MnPrSi (space group P4/nmm) by r²SCAN+SOC => D(E) averaged from about 0.2 eV below to about 0.2 eV above E$_F$ 0.846 states/eV per atom, maximum local spin moment 2.113 μ_B, largest orbital moment magnitude on any atom 0.436 μ_B; vs experiment: MnPrSi (Pmmn): ordered moment 2.86 μB (for Mn, 2 K, neutron powder diffraction)